At the BEEF-vdW level, Ti2SnS3Se3 (P3m1) (-0.5% uniaxial strain along [1-100]) shows a density of states within about 0.2 eV of the Fermi energy of 0.193 states/eV per atom, an E_strain of 0.249 meV per atom and a stress along the uniaxial loading direction (positive for tension) of -0.494 GPa.
According to GGA-PBEsol, orthorhombic CsNpAgS3 (Cmcm, No. 63) ((001) in-plane biaxial strain of +3.6%) has a d_max from Ag to its first coordination shell of 2.548 angstrom and an out-of-plane strain ε⊥ for the (001) orientation of -0.767 %.
According to HSE, tetragonal PbHg4S5 (I4/mmm, No. 139) (at a pressure of 0.5 GPa) has a density of states within about 0.2 eV of the Fermi energy of 0.145 states/eV per atom.
According to HSE06+D3, cubic krypton (Kr) (Fm-3m, No. 225) (at a pressure of 8 GPa) has a V/N of 29 A^3/atom.
According to SCAN+rVV10, tetragonal MgNbPt2 (P4/mmm, No. 123) (remark: doubtful) has a mean Fermi velocity ⟨vF⟩ of 6.667 10⁵ m/s.
According to r2SCAN+rVV10, monoclinic SiS3 (P21/m, No. 11) (at a pressure of 1.5 GPa) has a calculated energy band gap of 0.0 eV.
According to r²SCAN, orthorhombic Th4N2Bi2SO (C222, No. 21) ((100) in-plane biaxial strain of +0.5%) has a calculated energy band gap of 0.5 eV.
At the r2SCAN+rVV10 level, trigonal CsAgRuCl6 (P312, No. 149) shows a magnetic moment of 0.2 μB per atom.
According to HSE12s, hexagonal V4ZnC2As (P-6m2, No. 187) has a density of states within about 0.2 eV of the Fermi energy of 0.399 states/eV per atom.
According to SCAN, monoclinic LaTlInSbSe4 (P2/m, No. 10) (remark: doubtful: it includes the strain energy of another functional's geometry) has an E_form of -0.9 eV/atom.
At the PET-OMat-S (machine-learned potential) level, YLi2Ga2 (I4/mmm) (remark: without LO-TO splitting) shows an ω_max(Γ) of 458 cm⁻¹.
At the r²SCAN level, monoclinic Ag2ZnSnSTe3 (Cm, No. 8) ((001) in-plane biaxial strain of +2%, no out-of-plane cell relaxation) shows an E_strain of 6.772 meV per atom and a mean in-plane normal stress in the tension-positive convention of 1.805 GPa.
At the GAM level, hexagonal Co5Cu (P-6m2, No. 187) shows a density of states within about 0.2 eV of the Fermi energy of 0.891 states/eV per atom, a DOS spin polarization near EF of -70.48 % and a largest single-site spin moment (m_max) of 1.748 Bohr magnetons.
According to r²SCAN, BaS (P63/mmc) has a bulk modulus K of 43 GPa. As measured, BaS (Fm-3m) has a bulk modulus of 55.1 GPa (high-pressure X-ray diffraction).
According to SCAN+rVV10, monoclinic Ta3Zr2Fe2 (C2/m, No. 12) ((001) in-plane biaxial strain of +2.4%, no out-of-plane cell relaxation) has a density of states within about 0.2 eV of the Fermi energy of 0.935 states/eV per atom.
At the MACE-MPA-0 (machine-learned potential) level, AuNiP (P4/nmm) shows a minimum optical phonon frequency ω_min at the Γ point (imaginary modes negative) of 39.86 cm⁻¹.